First-principles data

In experiments on Cs2HgSe2 (Pbam), the band gap is 2.9 eV (powder, diffuse reflectance). orthorhombic Cs2HgSe2 [Pbam, #55] was studied in r²SCAN+D3, where its computed Eg equals 2.30 eV.
Measurements on TiCoSn (F-43m) find a volume of 18.08 Å³/atom (diffraction). TiCoSn [F-43m] was studied in PBE+D3, where its cell volume per atom equals 17.0 Å³/atom.
Measurements on Th3N4 (R-3m) find a = 3.87, c = 27.39 Å (hexagonal). rhombohedral Th3N4 [R-3m, #166] was studied in OFR2, where its length of lattice vector a equals 3.857 Å and its c lattice constant equals 27.120 Å.
In experiments on LiBaF3 (Pm-3m), the static permittivity is 11.71 (cubic). Within revPBE, LiBaF3 [Pm-3m] is found to have a static dielectric constant κ of 27.9.